Simulation summary

With DFT-PBEsol, we obtain for a (110)-oriented surface of Ag2Li2Sc in C2/m (10.4 Å thin film) a mean distance to the nearest neighbour of 2.677 Å, a distance between the film's outermost nuclei of 10.74 Å and a shortest distance between two atoms of 2.565 Å.
With DFT-PBE, we obtain for the (010) surface of cerussite (PbCO3) in Pnma (10.5 Å film) a calculated band gap of 3.44 eV. Experiment gives bulk PbCO3 (Pnma) a band gap of 4.4 eV.
With PBE+D3, we obtain for a (10-10)-oriented surface of w-aluminum nitride (10.7 Å thin film) (remark: doubtful: it includes the strain energy of another functional's geometry) a surface energy of 2.78 J/m².
Calculations on zinc-blende Si0.5Ge0.5 with GFN1-xTB (tight binding) yield a volume of 23.1 Å³ per atom.
Calculations on NbNiSi in F-43m with PBE+rVV10L (remark: doubtful: it includes the strain energy of another functional's geometry) yield an energy of formation of -0.34 eV per atom.
Calculations on the (001) surface of Hf3C2N in Immm (14.5 Å film) with DFT-PBEsol yield a surface energy of 4.30 J/m².
With DFT-PBE, we obtain for a (110)-oriented film of silica (SiO2) (roughly 12 Å in thickness, outermost O sites occupied by Se) an ionization potential of 6.56 eV.
With DFT-PBEsol, we obtain for GaNi2Sb in Pmn21 a lattice constant a of 3.635 Å, a lattice constant b of 5.532 Å, a lattice constant c of 5.870 Å, a density of 8.690 g/cm³, a mean distance to the nearest neighbour of 2.421 Å and a shortest distance between two atoms of 2.385 Å.
Calculations on the point defect v_Nb^× in ferroelectric lithium niobate in R3c (vs. pure elements, 40 atoms/cell) with DFT-PBE (remark: doubtful: it includes the strain energy of another functional's geometry) yield a defect formation energy of 16.56 eV.
With DFT-PBEsol, we obtain for D019 SnTi3 in P63/mmc a lattice constant a of 5.838 Å, a lattice constant c of 4.701 Å, a density of 6.279 g/cm³, a mean distance to the nearest neighbour of 2.881 Å and a shortest distance between two atoms of 2.873 Å. Measurements on it find a = 5.916, c = 4.764 Å (hexagonal D0_19, literature value) and a density of 6 g/cm³.
With DFT-r2SCAN, we obtain for ordered Sc0.25Al0.5In0.25N in Pmmm (remark: doubtful) a mean electron mass of 0.34 electron masses.
Calculations on the point defect As_Ga^× (site 1 of 4) in As3Ga2In in Pm (24-site supercell) with DFT-r2SCAN yield a mean outward shift of the defect site's first shell of neighbours of 0.100 Å and a largest shift of a host atom of 0.197 Å.